r²SCAN + spin-orbit coupling gives Mn₂Tl₃NaCl₈ (#164) an orbital moments (spins along [0.50 1 −0.95], Mn) of 0.005 μB and an orbital moments (spins along a, Mn) of 0.006 μB.
HSE06 + spin-orbit coupling gives valence-band holes in Cu₃AsO₄ (#121) a Seebeck coefficient at 600 K (doping 1e+18 per cm³) of -275 μV/K, a Seebeck coefficient at 600 K (doping 1e+19 per cm³) of -24 μV/K, a Seebeck coefficient at 600 K (doping 1e+20 per cm³) of 418 μV/K and a Seebeck coefficient at 600 K (doping 1e+21 per cm³) of 243 μV/K.
r2SCAN predicts that PbBAsO₅ (#144) (at 300 K) has a lattice thermal conductivity of 1.3 W/(m K), a lattice thermal diffusivity of 0.60 mm²/s and a heat capacity weighted anharmonic linewidth percent of frequency of 4.0.
r²SCAN + spin-orbit coupling predicts that Ni3Pt2 (P21/m) has a magnetic anisotropy constant of 2.10 MJ/m³, a magnetic anisotropy energy of 0.28 meV per magnetic atom, a magnetic anisotropy field of 9.7 T, a magnetic hardness parameter of 2.99 and a bound on the energy product of 59 kJ/m³.
r2SCAN gives IrRhNiW (#119) a field gradient Vzz (Ir) of 1.60 ×10²¹ V/m², a field gradient's asymmetry (Ir) of 0.00, a quadrupole coupling size (Ir) of 31.6 MHz and a highest NQR line (Ir) of 15.8 MHz.
r²SCAN + spin-orbit coupling predicts that Ga₇Fe₅Sc (#44) has a magnetic anisotropy constant of 0.31 MJ/m³, a magnetic anisotropy energy of 0.070 meV per magnetic atom, a magnetic anisotropy field of 1.1 T, a magnetic hardness parameter of 0.87 and a bound on the energy product of 100 kJ/m³.
r²SCAN+rVV10 with HSE06 band edges predicts that MgAl2S4 on BiBrTe (remark: this method failed a lab check: barrier for holes) has a hole barrier from the lower sheet into the upper of 0.116 eV.
r²SCAN + spin-orbit coupling gives valence-band holes in CaSb₂Te₄ (#166) (remark: The undoped crystal's own electrons and holes change the coefficient by 10 μV/K or more up to 10¹⁸ per cm³ at 600 K and up to 10¹⁹ at 900 K, and the second set's often at heavier doping and lower temperature too. Those values, of which some even have their sign reversed, hang on the gap, and on giving electrons and holes the same relaxation time. r2SCAN usually makes a gap too narrow. HSE06 gives these bands a gap of 0.53 eV) a highest power factor over relaxation time (with a coefficient of at least 100 microvolt per K, 900 K) of 13 ×10¹⁰ W/(m K² s).
r²SCAN+rVV10 gives vacancy-ordered double perovskite RhCs₂Cl₆ a mean Bader charge (Cs) of 0.87 e, a mean Bader charge (Rh) of 1.18 e and a mean Bader charge (Cl) of -0.49 e.
r2SCAN gives Y3NiN (Cmcm) a net magnetic moment of 0.0 μB/atom.
r²SCAN+rVV10 shifted to the HSE06 gap predicts that NO₂RhF₆ (#10) has a direct absorption at 589 nm of 2.2 per μm.
r²SCAN + spin-orbit coupling predicts that Fe₆LiGe₄ (#166) has a magnetic anisotropy constant of 0.17 MJ/m³ and a magnetic anisotropy energy of 0.025 meV per magnetic atom.
HSE06 + spin-orbit coupling gives Al0.1875Ga0.8125N/In0.3125Al0.6875N on GaN(10−10) (remark: the electron barrier from the first layer into the second missed its lab check) a theoretical second layer's gap of 3.229 eV.
r²SCAN + spin-orbit coupling gives VPt₂Ge (#51) an orbital moments (spins along a, V) of 0.028 μB and an orbital moments (spins along b, V) of 0.035 μB.
r²SCAN + spin-orbit coupling gives Gd₂(C₃H₂O₆)₃·6H₂O (#155) an orbital moments (spins along c, Gd) of 0.013 μB and an orbital moments (spins along a, Gd) of 0.013 μB.
r2SCAN gives Al₁₁PtSr (#12) a field gradient Vzz (Pt) of 2.47 ×10²¹ V/m² and a field gradient's asymmetry (Pt) of 0.94.
HSE06 predicts that BiHoBr₆ (#5) (remark: 4f levels left out) has a theoretical band gap with spin-orbit coupling of 3.24 eV and a theoretical least direct gap with spin-orbit coupling of 3.31 eV.
HSE06 gives Cu₆Ca₅O₁₂ (#13) a theoretical band gap of 1.2 eV.
r²SCAN + spin-orbit coupling predicts that Co₂CaGeN (#63) has a magnetic anisotropy constant of 0.072 MJ/m³ and a magnetic anisotropy energy of 0.015 meV per magnetic atom.
r2SCAN predicts that Y5Cu2Ga (I4/mcm) has an electrons outside the atoms per formula unit of 0.15.
r²SCAN shifted to the HSE06 gap + spin-orbit coupling predicts that Bi₂S₂BrCl (#25) has a direct absorption at 589 nm of 30 per μm.
r²SCAN+rVV10 predicts that Np₂LiI₈ (#2) has a mean Bader charge (Li) of 0.91 e, a mean Bader charge (Np) of 1.85 e and a mean Bader charge (I) of -0.58 e.
revTPSS gives tetradymite-type Sb₂Te₂Se (#166) a lattice constant a of 4.188 Å and a lattice constant c of 30.455 Å. Experimentally, it has a = 4.188, c = 29.937 Å (302 K, diffraction).
r²SCAN + spin-orbit coupling predicts that CuPd₂Fe (#139) has an orbital moments (spins along c, Fe) of 0.066 μB, an orbital moments (spins along c, Pd) of 0.027 μB, an orbital moments (spins along a, Fe) of 0.060 μB and an orbital moments (spins along a, Pd) of 0.028 μB.
r²SCAN+U predicts that wolframite-type manganese(II) molybdate (#13) has a rms displacement along one axis at 0 K (Mn) of 0.044 Å, a rms displacement along one axis at 0 K (Mo) of 0.033 Å and a rms displacement along one axis at 0 K (O) of 0.056 Å.
r2SCAN gives BiFr₂F₆ (#164) a nearest neighbours (Bi–F) of 2.14 Å and a nearest neighbours (Fr–F) of 3.16 Å.
r2SCAN predicts that Pt₃Co (#44) has a states at the Fermi level of 0.98 per eV per atom.
r2SCAN predicts that Ti₃O₃N₂ (#8) has an electron polaron mass of 1.6 m_e.
r2SCAN gives Sn₂Ni₂Ce (#139) a lowest plasmon of 13.18 eV and a width of hyperbolic range of 0.00 eV.
r2SCAN gives Ag₅IrY₆ (#65) a field gradient Vzz (Ir) of -3.13 ×10²¹ V/m², a field gradient's asymmetry (Ir) of 0.07, a quadrupole coupling size (Ir) of 61.8 MHz and a highest NQR line (Ir) of 30.9 MHz.
HSE06 + spin-orbit coupling predicts that valence-band holes in sulvanite-type copper vanadium telluride has a highest power factor over relaxation time (with a coefficient of at least 100 microvolt per K, 600 K) of 20 ×10¹⁰ W/(m K² s).
r²SCAN+U predicts that manganese metagermanate (MnGeO₃) (#51) has a distance to the next valence band of its spin of 0.00 eV.